Calculated properties

Task: estimate the SevenNet-l3i5 (machine-learned potential) result for Zr3GeO8 in Immm.
Answer: E_f -2.82 eV per atom

Q: What does PET-OMat-S (machine-learned potential) give for Sc2InYN4 in P2/m?
A: The E_f is -1.33 eV per atom.

Task: estimate the r2SCAN result for HfTiSe4 in P21/m.
Answer: E_f -1.28 eV per atom

Q: What does PBEsol give for LaOCl in P4/nmm?
A: The E_f is -3.27 eV per atom.
In the lab, it shows a formation enthalpy of -1005 kJ/mol (powder, 298 K, LaCl3 hydrolysis equilibrium with La solution calorimetry).

Q: What does PBEsol give for ZrSiO4 in Cmmm?
A: The E_f is -2.97 eV per atom.
Experimentally, ZrSiO4 (phase not stated) has a formation enthalpy of -2033 kJ/mol, or -3.512 eV/atom (298 K).

Q: What does PET-OMAD-S (machine-learned potential) give for Ba2P in R-3m (remark: doubtful: it includes the strain energy of another functional's geometry)?
A: The E_f is -0.82 eV per atom.

Q: What does PBE+D3(BJ) give for Al3B5Sb8 in Pm?
A: The E_f is 0.42 eV per atom.

Q: What does MACE-MPA-0+D3(BJ) (machine-learned potential) give for CsReS4 in I41/amd?
A: The E_f is -0.63 eV per atom.

Q: What does PBEsol give for MgScLuO4 in I4mm?
A: The E_f is -3.08 eV per atom.

Q: What does PBE give for Ga4SbP3As2 in Cm (remark: doubtful: it includes the strain energy of another functional's geometry)?
A: The E_f is -0.15 eV per atom.

Q: What does WC give for TaVW2 in Pmmm?
A: The E_f is -0.06 eV per atom.

Task: estimate the MACE-MPA-0 (machine-learned potential) result for Al3B2P2As3 in R3m.
Answer: E_f -0.15 eV per atom